We ran PET-MAD-S 1.6 (machine-learned potential) on BaSrTe2 [R-3m, no. 166] and found that its Tr(κ_L)/3 at room temperature is 5.912 W/(m K), its 300 K lattice thermal conductivity (LTC) transverse to the c axis is 5.726 W/(m K), its c-axis lattice thermal conductivity at room temperature is 6.285 W/(m K) and its isotopically pure lattice thermal conductivity κ_pure at room temperature, averaged over x, y and z is 6.070 W/(m K).
When VPt [P4/mmm] (-2% biaxial strain in the (001) plane) is calculated with r2SCAN, the D(E) averaged from about 0.2 eV below to about 0.2 eV above E_F is 0.608 states/eV per atom, the average Fermi velocity is 5.167 10⁵ m/s, the energy difference ΔE with respect to the unstrained lattice is 20.08 meV per atom and the average in-plane stress (tensile positive) is -11.88 GPa.
We ran vdW-DF-cx on Ti3RuAl2 [P4/mmm] and found that its D(E) averaged from about 0.4 eV below to about 0.4 eV above E_F is 0.949 states/eV per atom.
When BaSr3Ni4Si4 [I4mm, no. 107] ((100) plane strained biaxially by +1.5%) is calculated with PET-OMAD-S (machine-learned potential), the wavenumber of the lowest-lying optical phonon at the Brillouin zone centre (negative if imaginary) is 49.40 cm^-1.
When La2FeZnO6 [R-3, no. 148] (under 15 GPa pressure) is calculated with AM05, the D(E) averaged from about 0.2 eV below to about 0.2 eV above E_F is 0.544 states/eV per atom, the spin polarisation near the Fermi level is -100 % and the largest on-site spin moment is 1.664 μB.
We ran rVV10 on SO2 [P2_1, no. 4] (remark: doubtful: two programs disagree under rVV10) and found that its V/N is 17.5 Å³/atom. Experimentally, SO2 (Aea2) has a volume of 18.45 Å³/atom (143 K, diffraction).
When InGaZnO4 [R3m, no. 160] (uniaxial [1-100] strain of -1.5%) is calculated with LDA, the energy difference ΔE with respect to the unstrained lattice is 1.259 meV per atom and the uniaxial stress σ (positive in tension) is -2.296 GPa.
We ran HLE17 on ZrRuFeSi [F-43m] (remark: doubtful: the gap is so narrow that the bands may be inverted) and found that its directional harmonic mean hole mass ⟨1/m_h*⟩⁻¹ is 0.176 m_e.
When CaMgAsCl [R-3m, no. 166] (under 1.5 GPa pressure) is calculated with HSE06+D3, the ΔV/V is -5.200 %.
We ran PBEsol on Rb2CdCl4 [I4/mmm] (remark: without LO-TO splitting) and found that its maximum zone-center phonon frequency (no LO-TO splitting) is 250 cm^-1.
When Mg3Pd6Ag2Au [C2/m] is calculated with EAM (force field) (remark: doubtful: it relaxed to a cell whose proportions differ from the given one's by over 8%), the elastic Debye temperature θ_D is 235.6 K.
We ran PBEsol on LaAgAu3In [R3m, no. 160] and found that its modulus of rigidity (Hill average) is 29.45 GPa, its aggregate Young's modulus Y (VRH) is 81.12 GPa, its highest Gamma-point phonon wavenumber of the calculated cell is 211.2 cm^-1, its Hill-averaged Poisson ratio is 0.377, its longitudinal wave velocity of the polycrystalline aggregate is 3.409 km s⁻¹ and its speed of sound (shear waves, polycrystal) is 1.514 km s⁻¹.
We ran HSE06 on YRhIn2 [Cmcm, no. 63] ((100) plane strained biaxially by +0.8%) and found that its D(E) averaged from about 0.2 eV below to about 0.2 eV above E_F is 0.466 states/eV per atom, its energy difference ΔE with respect to the unstrained lattice is 0.701 meV per atom and its average in-plane stress (tensile positive) is 0.607 GPa.
When TiRe [Pm-3m, no. 221] is calculated with r2SCAN, the electron-phonon coupling parameter is 0.391 and the mean free path l_e of conduction electrons at room temperature is 10.35 nm.
When CdPb5Se6 [C2/m] is calculated with r2SCAN, the wavenumber of the lowest-lying optical phonon at the Brillouin zone centre (negative if imaginary) is 29.29 cm^-1.
We ran PBEsol on Y2Ag2Te [Amm2, no. 38] and found that its cell parameter a is 7.315 Å, its b is 4.487 Å, its lattice parameter c is 7.779 Å, its mass per unit volume is 6.778 g/cm³, its average nearest-neighbor distance is 2.934 Å and its mean interatomic distance between silver and its 3 nearest neighbouring atoms is 2.592 Å.
We ran PBEsol on Mg2AuGaSe4 [I-42m, no. 121] (under 2 GPa pressure) (remark: without LO-TO splitting) and found that its maximum zone-center phonon frequency (no LO-TO splitting) is 298 cm^-1.
We ran HSE06 on Pb2AlNbO6 [Fm-3m, no. 225] (shear strain of +3.6% between the [001] and [110] directions) and found that its theoretical band gap is 3.42 eV.
When NbPd4 [I4/m, no. 87] ((001) plane strained biaxially by -1.5%) is calculated with r2SCAN, the D(E) averaged from about 0.2 eV below to about 0.2 eV above E_F is 0.734 states/eV per atom, the energy difference ΔE with respect to the unstrained lattice is 4.379 meV per atom and the average in-plane stress (tensile positive) is -3.097 GPa.
When MgCu2SiSe4 [Pmn2_1, no. 31] (+2.4% [010] uniaxial strain, lateral dimensions fixed) is calculated with r2SCAN (remark: doubtful), the ε_∞ (isotropic average) is 7.049 and the zero-frequency electronic refractive index (directional average) is 2.655.
When SrAgSCl [P4/nmm, no. 129] (+2.4% [001] uniaxial strain, lateral dimensions fixed) is calculated with PBE0, the theoretical band gap is 2.83 eV.
We ran revTPSS on HfCo2Ga [Fm-3m, no. 225] (-3% [111] uniaxial strain, lateral dimensions fixed) and found that its magnetic moment per atom is 0.25 Bohr magnetons per atom. Experimentally, unstrained HfCo2Ga (Fm-3m) has a saturation moment per atom of 0.15 μB.
When Sc3IrGa2AlGe2 [Amm2, no. 38] is calculated with MS-PBEl, the V/N is 17.5 Å³/atom.
We ran GW (G0W0@HSE06) on CdHg2ZnTe4 [P-4m2, no. 115] ((110) plane strained biaxially by +2%) and found that its theoretical min. direct gap is 0.744 eV.